Simulation summary

formula; space group; case; observed; theory; result
CuCd2MnS4; I-42m; -; -; r²SCAN; "density 4.45 g/cm³; energy above competing phases 56 meV/atom; cohesive energy 3.34 eV/atom; states at Fermi level 0.46 per eV per atom"
magnesium iron oxide Mg7Fe2O9; C2/m; -; -; r2SCAN+U; bulk modulus 169 GPa
tantalum platinum silicide TaPt5Si; P4/mmm; (113)-oriented surface; -; r²SCAN; work function 5.2 eV
yttrium nitride YN; P63/mmc; -; YN (fcc, Fm-3m): formation enthalpy -71.5 kcal/mol (298 K); r2SCANh; energy of formation -1.9 eV per atom
ZnAl8As6Se4; C222; Be substitutional on Al; -; r2SCAN+rVV10, against HSE06's band edges; "dopant acceptor level above the valence-band top 0.40 eV; defect's deepest level, from the nearer band edge 0.40 eV"
Pd5Tl intermetallic; Pmm2; (001)-oriented surface; -; r²SCAN; adsorption energy of whole H2O in r2SCAN -0.43 eV
rhombohedral CsGeBr3; -; -; -; HSE06+D3; volume 34 Å³ per atom
Ca3Zn3Te2O12; Ia-3d; ion: Mn2+, site: Ca; -; a hybrid's calculation of manganese's light (HSE06 ΔSCF on r2SCAN+U's structure, scaled to measurement); energy of Mn²⁺'s emission 2.4 eV